crystal & case & theory & volume calculated with the PBEsol functional [Å3/atom] & E$_f$ (PBEsol) [eV atom⁻¹] & measured \\
\hline
B2 nickel monoaluminide & compare: mixture & DFT-PBEsol & 11.72 & -0.671 & volume 11.96 Å³/atom (diffraction), formation enthalpy -117.6 kJ/mol, or -0.60927 eV/atom (298 K) \\